First-principles data

Q: What does DFT (PBEsol) give for orthorhombic SiC (silicon carbide) (space group Amm2) (+3% biaxial strain in the (001) plane) (remark: without LO-TO splitting)?
A: The highest Γ-point phonon frequency is 848 cm-1.
In the lab, unstrained SiC (3C (zinc blende), F-43m) shows a highest zone-centre phonon of 797.5 cm⁻¹ (292 K, FTIR reflectance).

Q: What does PET-OMAD-S (machine-learned potential) give for tetragonal AgSnAs (space group P4_2/mmc) (remark: without LO-TO splitting)?
A: The highest Γ-point phonon frequency is 267 cm-1.